| crystal | symmetry | system | theory | remark | computed E_gap [eV] | measured |
|---|---|---|---|---|---|---|
| TiCo2IrSi5 | No. 156 | under biaxial strain of +1% in the (0001) plane | HSE06 | - | 0.00 | - |
| C6H11Cl3O2 | P21/c | - | r2SCAN+D3(BJ) | - | 5.89 | - |
| Nb3MoCo2Cu2 | No. 99 | - | PBEsol+SOC | - | 0.00 | - |
| ordered In0.5Al0.5P0.75Sb0.25 | No. 160 | - | HSE06 | - | 0.30 | - |
| TaNb5W4Mo2 | No. 107 | - | MGGAC | - | 0.00 | - |
| uranous-uranic oxide (U3O8) | No. 162 | [1-100]–[11-20] shear strain: +3.6% | HSE06 | doubtful | 0.58 | U3O8 (Amm2): band gap = 1.89 eV (film, UV-vis spectroscopy) |
| MnV2S2Se2 | No. 12 | up-up-down magnetic order | HSE06 | - | 0.00 | - |
| Ca2LaInSi | No. 107 | - | HSE06 | - | 0.00 | - |